We ran PBE+D3(BJ) on the neutral Mo(W) defect in WMoS2Te2 (P-6m2) (24-atom cell, from the pure elements) and found that its E_form is -0.2 eV. When BiSbSeTe2 (R3m) is calculated with r²SCAN+D4, the orientationally averaged effective hole mass (harmonic average) is 0.076 mₑ. We ran r²SCAN on the Hf(Sc) defect (site 2 of 2) in Sc4InN5 (Immm) (25% Hf) and found that its computed width of the largest electronic gap close to E_F is 0.906 eV and its computed occupied-unoccupied gap is 0.000 eV. We ran HSE06@PBE on a neutral Si-on-Mg antisite (site 2 of 2) in Mg4GeSiO8 (P3m1) (28-atom cell) and found that its computed width of the largest electronic gap close to E_F is 2.545 eV and its computed occupied-unoccupied gap is 2.052 eV. When a (0001)-oriented surface of Y2O3 (yttrium oxide) (R-3c) (5.0 Å film) is calculated with GGA-PBEsol, the ⟨d_NN⟩ is 2.095 Å, the separation of the film's two opposite outermost atomic planes is 3.695 Å and the shortest interatomic distance d_min is 2.056 Å. When Ag2CuSn (Pmn21) is calculated with GGA-PBE (remark: doubtful: it includes the strain energy of another functional's geometry), the formation enthalpy is 0.1 eV/atom. When an atomically thin sheet of 2H-gallium(II) sulfide (1 layer) is calculated with optB86b-vdW, the ionization potential is 6.4 eV. In the lab, GaS (P63/mmc) shows an ionisation energy of 6.5 eV (ultraviolet photoemission in ultrahigh vacuum). When PbCdSeTe (R3m) is calculated with HSEsol (remark: doubtful: the step to a band edge, which was taken from another method's bands, may not hold here), the computed bandgap energy is 0.4 eV. When a sheet of Ga2SeS (P63mc) (2 layers) is calculated with HSE06@PBE (remark: doubtful), the EA is 3.4 eV. We ran GGA-PBEsol on the neutral Ge(Si) defect (next to 1 C) in Si2CGe (R3m) (28-atom cell, from the pure elements) and found that its E_form is 0.5 eV. We ran GGA-PBE on rock-salt InN (Fm-3m) and found that its mean density of states in a window of roughly ±0.4 eV centred on E_F is 0.026 states/eV per atom. We ran PBEsol+D3 on a (11-20)-oriented surface of hexagonal lithium peroxide (7.9 Å film) and found that its ionization potential is 4.5 eV. When the neutral V(Cl) defect in CdCl2 (cadmium chloride) (R-3m) (48-atom cell) is calculated with r²SCAN+D3(BJ)-ATM, the computed width of the largest electronic gap close to E_F is 2.522 eV and the computed occupied-unoccupied gap is 0.670 eV. When undoped CdCl2 (R-3m) is measured, the band gap is 6.4 eV (single crystal, near-normal-incidence reflectance). We ran GGA-PBE on the neutral Ti(Pt) defect in TiPtSi (F-43m) (24-atom cell) and found that its average nearest-neighbor outward relaxation at the defect site is 0.007 Å and its largest atomic shift in the host crystal is 0.018 Å. When a (11-20)-oriented surface of InAl2P3 (P3m1) (4.0 Å film) is calculated with HSE06@PBE, the computed bandgap energy is 2.9 eV. We ran PBE+D3(BJ) on 2H-VS2 (P63/mmc) and found that its lattice parameter along the a axis is 3.143 Å, its cell parameter along the c axis is 11.56 Å, its mass density is 3.864 g/cm3, its ⟨d_NN⟩ is 2.345 Å and its mean interlayer distance is 5.779 Å. We ran PBE+D3(BJ) on Ga2AlB2P5 (R3m) (remark: doubtful: it includes the strain energy of another functional's geometry) and found that its formation enthalpy is -0.2 eV/atom. When a (010)-oriented surface of TaVO5 (P21/m) (9.3 Å film) is calculated with r²SCAN, the EA is 5.2 eV. When a (001)-oriented surface of bcc iron (Im-3m) (12.7 Å film) is calculated with r²SCAN, the E_vac − E_F is 3.7 eV. In the lab, it shows a work function of 4.4 eV ((001) face, approximate value). When an atomically thin sheet of Pb3Br4Cl2 is calculated with HSE, the ionization potential is 7.8 eV. We ran HSE on an atomically thin sheet of ThTe2I2 (C2/m) (3 layers) and found that its ionization potential is 5.9 eV. When the neutral V(N) defect in LiNO3 (lithium nitrate) (R-3c) (40-atom cell) is calculated with GGA-PBEsol, the average nearest-neighbor outward relaxation at the defect site is -0.361 Å and the largest atomic shift in the host crystal is 1.185 Å. When the (11-20) surface of TaNbN2 (P-6m2) (7.4 Å film) is calculated with GGA-PBE, the ⟨d_NN⟩ is 2.106 Å, the separation of the film's two opposite outermost atomic planes is 5.919 Å and the shortest interatomic distance d_min is 2.014 Å. When a (110)-oriented surface of BeCo2Si (Fm-3m) (7.5 Å film) is calculated with GGA-PBEsol, the ⟨d_NN⟩ is 2.267 Å, the separation of the film's two opposite outermost atomic planes is 5.783 Å and the shortest interatomic distance d_min is 2.238 Å. When the C(P) defect (3-fold site) in InBP2 (R3m) (under -1% of biaxial strain in the (0001) plane (on the ordered crystal's own axes), 1 in 14) is calculated with GGA-PBE, the mean density of states in a window of roughly ±0.4 eV centred on E_F is 0.182 states/eV per atom. We ran GGA-PBEsol on a (11-20)-oriented surface of high-pressure rhombohedral KO3Cl (8.6 Å film) and found that its EA is 1.2 eV. When the neutral B(As) defect in Ba3BAsO3 (P63/mmc) (32-atom cell) is calculated with GGA-PBE, the average nearest-neighbor outward relaxation at the defect site is -0.066 Å and the largest atomic shift in the host crystal is 0.154 Å. We ran GGA-PBEsol on a (11-20)-oriented surface of Nb3VN4 (P-6m2) (5.8 Å film) and found that its mean density of states in a window of roughly ±0.2 eV centred on E_F is 0.719 states/eV per atom. We ran GGA-PBE on Fe5Ni (Cmmm) and found that its electron spin polarization in an energy window around E_F is -59.04 %, its maximum local spin moment is 2.684 μ_B, its isotropic shear modulus μ (Hill approximation) is 72.78 GPa, its E_Hill is 192.2 GPa, its polycrystalline Poisson's ratio ν (Hill average) is 0.320 and its v_L (polycrystal) is 5.866 km/s. We ran PBE+D3 on Cs2Pb2ICl3Br2 (Fmmm) and found that its electron band mass is 0.21 mₑ. When a (010)-oriented surface of Be3ZnO4 (Amm2) (6.8 Å film) is calculated with PBE0@PBE, the EA is 3.3 eV. We ran GGA-PBE on the neutral N(i) defect in epsilon-dititanium nitride (24-atom cell) and found that its largest atomic shift in the host crystal is 0.073 Å.